First-principles data

Crystal	Symmetry	Functional	ΔH_f [eV per atom]	observed
Zr3Co34Ga33	P4/m	r2SCAN meta-GGA	-0.19	-
KH4B5C2O8	No. 28	r2SCAN meta-GGA	-1.81	-
Sc5Hf6N12	P-3m1	r2SCAN meta-GGA	-1.95	-
Ba16LaCu7NbTe7O48	No. 65	r2SCAN+U	-2.24	-
Ca16La7AlSb8O48	P1	r2SCANh	-2.83	-
Bi3Se4	R-3m	r2SCAN+rVV10	-0.34	formation enthalpy -204.5 kJ/mol (powder, 298 K, EMF of concentration cells)
Cu2CdGe4S10	No. 122	r2SCAN meta-GGA	-0.43	-
Y4GaO6(AsO4)	No. 9	r2SCAN meta-GGA	-3.08	-